Formula & Space group & System & Theory & Result & measured \\
\hline
Sr(NO$_{3}$)$_{2}$ (strontium nitrate) & Pa-3 & - & DFT (PBEsol) & crystallographic density D$_{x}$ 3.02 g/cc; formation energy with respect to competing phases -331 meV per atom & density = 2.989 g/cm³ (cubic, single crystal, 293 K) \\
Fe(NO$_{3}$)$_{2}$ (iron(II) nitrate) & P2$_{1}$/c & - & r2SCAN+U+rVV10 & enthalpy of formation -0.66 eV per atom & - \\
MnTaW6Se16 & Amm2 & - & DFT (r2SCAN) & maximum on-site magnetic moment 2.30 μB; J$_{s}$ 0.00 T; energy gain of the FM state over the most stable alternative spin configuration -57 meV per magnetic atom & - \\
PbMg$_{2}$SnO$_{6}$ & R3 & - & hybrid DFT (HSE06) & calculated min. direct gap 3.38 eV; calculated band gap including spin-orbit coupling 3.24 eV; crystallographic density D$_{x}$ 6.71 g/cc; formation energy with respect to competing phases 21 meV per atom & - \\
NiRe2O8 & P-3m1 & - & r2SCAN+U & enthalpy of formation -1.78 eV per atom & - \\
BaNb$_{4}$O$_{6}$ & P4/mmm & - & DFT (r2SCAN) & average volume per atom 13.1 A^3/atom & - \\
SnS & R-3m & - & HSE06+D3 & enthalpy of formation -0.41 eV per atom & SnS (Pnma): formation enthalpy = -100 kJ/mol (298 K) \\
PtTi$_{7}$O$_{16}$ & P-42m & neutral O-site vacancy (V$_\text{O}$) & DFT (r2SCAN) & change in net magnetic moment per vacancy 0.00 μB & - \\
Li$_{8}$Ca$_{5}$MgSi$_{4}$N$_{12}$ & C2/m & (10-1) surface plane & DFT (r2SCAN) & surface energy σ 0.83 J m-2 & - \\
VS (vanadium monosulfide) & P1 & - & hybrid DFT (HSE06) & calculated band gap 1.10 eV & - \\
Ta$_{8}$W$_{7}$As$_{4}$ & I4/mmm & - & DFT (r2SCAN) & average volume per atom 17.1 A^3/atom & - \\
CaO$_{3}$ & P-42$_{1}$m & - & r2SCAN+rVV10 & magnetic moment 0.00 μ_B/atom & - \\
OsSi$_{2}$P$_{4}$ & Pc & - & DFT (r2SCAN) & enthalpy of formation -0.40 eV per atom & - \\
Fe3Co2B2 & Cmmm & - & DFT (r2SCAN) & enthalpy of formation -0.19 eV per atom & - \\
YSe (yttrium monoselenide) & P6$_{3}$/mmc & - & DFT (r2SCAN) & average volume per atom 24.1 A^3/atom & YSe (Fm-3m): volume = 23.76 Å³/atom (diffraction) \\
KNaBa$_{7}$Al$_{12}$O$_{24}$Te & Pm & - & DFT (r2SCAN) & calculated band gap 1.04 eV & - \\